| crystal | space group | system | method | remark | result | experimental value |
|---|---|---|---|---|---|---|
| In3GaP2As2 | R3m | - | PET-OMAD-S (machine-learned potential) | - | formation energy -0.22 eV/atom | - |
| HfZrSe4 | - | two-dimensional (2D) nanosheet, ΔL/L0 = +2.4% along the in-plane direction orthogonal to a shortest lattice vector, other dimensions clamped | GLLB-SC | - | hole conductivity effective mass (directional harmonic mean) 0.213 m_0 | - |
| NaLiGe2 | C2/c | - | DFT-PBE | - | density ρ 2.705 g/cm3; average nearest-neighbor distance 2.579 angstrom; unit-cell parameter a 7.864 angstrom; unit-cell edge length b 6.679 angstrom; unit-cell parameter c 8.746 angstrom; β angle of the conventional unit cell 110.5 ° | - |
| B2 NiTi | - | - | DFT-PBE | - | N(E) within ~0.2 eV of EF 1.434 states/eV per atom; mean carrier speed at the Fermi energy 3.310 10⁵ m/s | - |
| LaZrNO2 | I212121 | - | DFT-r2SCAN | - | theoretical direct gap Eg,dir 2.856 eV | LaZrNO2 (Pnma): band gap 2.8 eV |
| PbMnI4 | R-3m | under biaxial strain of +0.5% in the (0001) plane | PET-OMat-S+D3(BJ) (machine-learned potential) | - | mean atomic volume 36.6 Å3/atom | - |
| TaVN2 | P4/mmm | under an applied pressure of 10 GPa | DFT-PBEsol | - | N(E) within ~0.2 eV of EF 0.698 states/eV per atom; mean carrier speed at the Fermi energy 5.073 10⁵ m/s | - |
| GeSi3O8 | P3 | - | DFT-PBEsol | - | average electron effective mass 0.62 m_0 | - |
| Ta4WMo3N8 | C2/m | +2.25% biaxial strain in the (010) plane | DFT (LDA) | - | N(E) within ~0.4 eV of EF 0.429 states/eV per atom | - |
| BiSbSe2Te | R3m | - | PET-OMat-S+D3(BJ) (machine-learned potential) | - | bulk elastic modulus 32 GPa | BiSbSe2Te (alloy, R-3m): bulk modulus 46.5 GPa (high-pressure X-ray diffraction) |
| GaAl2As2Bi | P3m1 | - | PET-OMAD-S (machine-learned potential) | - | formation energy -0.15 eV/atom | - |
| Hf4Si3Ge | P2/m | - | DFT-PBEsol | - | avg. NN distance at the Hf site (12 neighbors) 2.927 angstrom | - |
| SnGa4Se7 | Pc | uniaxial strain ∥ [001]: +1%, transverse dimensions constant | DFT-PBEsol | - | strain energy per atom 0.334 meV atom⁻¹; stress along the uniaxial loading direction (positive for tension) 0.536 GPa | - |
| InNa3O2 | Pmmm | - | SevenNet-0 (machine-learned potential) | - | formation energy -0.99 eV/atom | - |
| TiSi5C6 | P31m | - | DFT-PBE | - | mean atomic volume 10.9 Å3/atom | - |
| HfW2MoN2 | P4mm | - | SevenNet-0 (machine-learned potential) | - | mean atomic volume 12.6 Å3/atom | - |
| Co4NiAl5 | P4/m | under biaxial strain of -1.2% in the (001) plane | DFT-PBE | - | mean atomic volume 11.7 Å3/atom | - |
| Fe4Pd2AlBi | R3m | - | r²SCAN+rVV10 | - | N(E) within ~0.2 eV of EF 0.409 states/eV per atom; spin polarization near the Fermi level -20.42 %; largest local magnetic moment (spin contribution) 3.070 μB | - |
| CaLaTi2O6 | Fm-3m | lattice fixed to that of CaLaRu2O6 | BLYP | - | theoretical VBM–CBM gap 0.00 eV | - |
| NaLiCu2Se2 | P4mm | under uniaxial strain of +3% in the [001] direction | DFT-HSE06 | - | theoretical direct gap Eg,dir 1.474 eV | - |
| ScZnAlO4 | R3m | -2% biaxial strain in the (0001) plane | DFT-PBEsol | - | mean atomic volume 10.5 Å3/atom | - |
| Cu5S4Se | R3m | - | PET-MAD-S 1.6 (machine-learned potential) | - | mean atomic volume 17.8 Å3/atom | - |
| In2Ga3Al3N8 | Pm | - | MACE-MPA-0 (machine-learned potential) | without LO-TO splitting | maximum zone-center phonon frequency (no LO-TO splitting) 756 1/cm | - |
| TiNiCu2Al8 | P422 | - | DFT-PBEsol | - | N(E) within ~0.4 eV of EF 0.446 states/eV per atom | - |